compound, symmetry, case, method, calculated bandgap energy [eV], expt.
CaPb2SnTe4, "P2/m, No. 10", uniaxial strain ∥ [001]: +1.2%, HSE06, 0.86, -
Mn2GaGe, I4mm, -, HSE06, 0.00, -
BiSBr, P21/m, -0.8% biaxial strain in the (100) plane, LDA, 1.27, unstrained BiSBr (Pnma): band gap 1.95 eV (experimental value quoted from Springer Materials)
ordered In0.5Al0.5BN2, "Pm, No. 6", -, PBEsol, 2.12, -
ordered ZnSnP1.5As0.5, "C2, No. 5", -, HSE06, 1.47, -
Ba5Ga, "P4/mmm, No. 123", -, r²SCAN+D3(BJ), 0.00, -
zinc blende cadmium(II) selenide, "F-43m, No. 216", uniaxial strain ∥ [111]: -3%, rMGGAC, 1.74, "unstrained CdSe (zincblende, F-43m): band gap 1.7 eV (300 K)"
RbTaF6, Fm-3m, -, r2SCAN, 7.28, -
Ca3SeO6, "R-3, No. 148", -, PBE0, 5.91, -
Ta2Nb2CN, "P-3m1, No. 164", -, PBEsol, 0.00, -
Al5C3N, "P63mc, No. 186", -, vdW-DF3-opt2, 0.83, "Al5C3N (alloy, P63/mmc): band gap 2.2 eV"
NaGeO6I, "P312, No. 149", (0001) plane strained biaxially by -3%, r²SCAN+D3(BJ), 3.98, -
LuZr3N4, "Pm-3m, No. 221", -, N12-SX, 0.00, -
KAuCl2, R-3m, -, r2SCAN, 3.95, -
γ-indium(II) selenide, -, under 4.5 GPa, rev-vdW-DF2, 0.41, "InSe (γ, R3m) at ambient pressure: band gap 1.25 eV (single crystal, 298 K, PL peak energy, exfoliated multilayer flake about 20 nm thick, photoluminescence)"
AuInSb, "P4/nmm, No. 129", -, PBEsol, 0.00, -